Li2 O6 Sb1 Ta1 (space group R3, #146) | DFT (PBEsol) | formation enthalpy -2.21 eV atom⁻¹
wurtzite cadmium(II) telluride, at 0.5 GPa | DFT (PBEsol) | cell volume per atom 34.0 Å³/atom; vs observed: CdTe (F-43m) at ambient pressure: volume = 34.01 Å³/atom (diffraction)
PbSnAs2 (lead tin arsenide) (space group R3m, #160) | hybrid DFT (HSE06) | calculated E_g 0.80 eV
AgAu2In (space group F-43m) | RPBE | cell volume per atom 19.8 Å³/atom
Fe1 Mn1 S1 Se1, 2D form, +1.2% uniaxial strain in its plane, at right angles to a shortest lattice vector | HSEsol (remark: doubtful) | magnetic moment per atom 0.25 μB per atom
alpha-Si3N4 (space group P31c), +3% shear strain between [11-20] and [0001] | DFT (PBE) | strain energy 3.738 meV/atom | shear stress 3.729 GPa
Ni4Bi3Sb (nickel bismuth antimonide) (space group P-3m1, #164), P-3m1 order with 25% unlike pairs | DFT (r2SCAN) (remark: doubtful: it includes the strain energy of another functional's geometry) | formation enthalpy -0.05 eV atom⁻¹
LuCu4Al8 (space group I4/mmm) | DFT (LDA) | DOS near E_F (about ±0.4 eV) 0.267 states/eV per atom